Calculated properties

SrBiBO4 [C2/m] was studied in M05-2X, where its computed band gap equals 7.37 eV.
Within HSE06 hybrid DFT, BiAgOTe [No. 129] (+2.25% shear strain between [001] and [110]) is found to have a computed smallest direct gap of 0.997 eV, an energy relative to the unstrained cell of 0.662 meV/atom and a shear stress of 0.509 GPa.
V2InYO8 [No. 82] was studied in HSE06 hybrid DFT, where its computed smallest direct gap equals 3.644 eV.
Within OFR2, RhAgRbKF6 [No. 216] is found to have a volume of 15.8 Å³ per atom.
Within HSE06 hybrid DFT, Zn2AgPd [No. 225] is found to have a bulk modulus of 118 GPa.
Within r2SCAN meta-GGA, Mg5OTe4 [No. 119] is found to have a computed band gap of 2.90 eV.
Within HSE06 hybrid DFT, Ti2ZnN [Cmcm] is found to have a formation energy of -1.13 eV per atom.
Within HSE06 hybrid DFT, Co2BaF6 [No. 162] (+0.8% uniaxial strain along [11-20]) is found to have a lowest optical phonon at the zone centre (negative if imaginary) of 82.73 cm⁻¹.
SnMnLi2Se4 [No. 82] (+3% biaxial strain in the (001) plane) was studied in r2SCAN meta-GGA, where its highest zone-centre vibration of the computed cell equals 336.0 cm⁻¹, its largest spin moment on one atom equals 4.424 μB, its energy relative to the unstrained cell equals 4.011 meV/atom and its mean in-plane stress, positive in tension equals 0.805 GPa.
Within vdW-DF3-opt2, MoNbN [No. 129] (+2% biaxial strain in the (001) plane, other dimensions held) is found to have a density of states within about 0.2 eV of the Fermi level of 0.341 states/eV per atom, an energy relative to the unstrained cell of 21.53 meV/atom and a mean in-plane stress, positive in tension of 13.46 GPa.
Pt2Ta5 [No. 139] was studied in HISS, where its density of states within about 0.2 eV of the Fermi level equals 0.580 states/eV per atom.
Al2HfSi [No. 63] was studied in HSE06 hybrid DFT, where its formation energy equals -0.36 eV per atom.
CsKNaSb [P-3m1] (-4.5% uniaxial strain along [11-20]) was studied in r2SCAN meta-GGA, where its lowest optical phonon at the zone centre (negative if imaginary) equals 34.52 cm⁻¹.
W2TiTa [No. 225] was studied in HSE06 hybrid DFT, where its computed band gap equals 0.00 eV.
Within HSE06 hybrid DFT, AlAg6Cd [No. 123] is found to have a computed band gap of 0.00 eV.
Within DFT (PBEsol), HfSrSi2O7 [No. 63] is found to have a formation energy of -3.09 eV per atom.
AlNiRh2 [No. 123] was studied in v2-sregTM, where its computed band gap equals 0.00 eV.
Within HSEsol+SOC, Zn3La2 [No. 164] is found to have a density of states within about 0.2 eV of the Fermi level of 0.663 states/eV per atom.
In4N2PAs [No. 6] (+6.75% shear strain between [010] and [001]) was studied in HSE06 hybrid DFT, where its computed band gap equals 0.00 eV.
Within AM05, SnCr2MgO6 [No. 146] (on the lattice of MnCr2SnO6) is found to have a largest spin moment on one atom of 2.898 μB.
Within optB86b-vdW, fluorine [No. 12] (at 4.5 GPa) is found to have a lowest optical phonon at the zone centre (negative if imaginary) of 115.4 cm⁻¹.
CaWO4 [P2/c] (-1.6% biaxial strain in the (100) plane) was studied in DFT (PBEsol), where its volume equals 12.4 Å³ per atom. As measured, unstrained CaWO4 (I41/a) has a volume of 13.03 Å³/atom (diffraction).
Within HSE06 hybrid DFT, AlInLi2SeS3 [No. 1] (+1.6% biaxial strain in the (001) plane, other dimensions held) is found to have a computed band gap of 3.69 eV.
ZnHg2Cd2S5 [No. 119] (-1% biaxial strain in the (001) plane) was studied in PET-OMat-S (machine-learned potential) (remark: without LO-TO splitting), where its highest zone-center phonon equals 281 cm⁻¹.
Within DFT-LDA, silicon-III (+0.5% biaxial strain in the (111) plane) is found to have an energy relative to the unstrained cell of 0.496 meV/atom and a mean in-plane stress, positive in tension of 0.943 GPa.
Zn2AuLaSi [No. 44] was studied in r2SCAN meta-GGA, where its formation energy equals -0.60 eV per atom.
SrCO3 [R3m] (+1% uniaxial strain along [1-100]) was studied in r2SCAN meta-GGA (remark: without LO-TO splitting), where its highest zone-center phonon equals 1439 cm⁻¹. Experimentally, unstrained SrCO3 (Pnma) has a highest zone-centre phonon of 1546 cm⁻¹ (298 K, Raman spectroscopy).
PbMgSe2 [No. 164] was studied in vdW-DF-cx, where its electron effective mass equals 0.27 electron masses.
Zn5HgCdS7 [No. 160] was studied in DFT (PBEsol), where its lowest optical phonon at the zone centre (negative if imaginary) equals 23.04 cm⁻¹.
Within HSE06 hybrid DFT, molybdenum(III) oxide [No. 167] is found to have a computed band gap of 0.00 eV.
Within DFT (PBEsol), Zn2AsN3 [Cmc21] is found to have a computed band gap of 1.47 eV.
Within MS1, Na2PdH6 [Fm-3m] is found to have a volume of 10.7 Å³ per atom.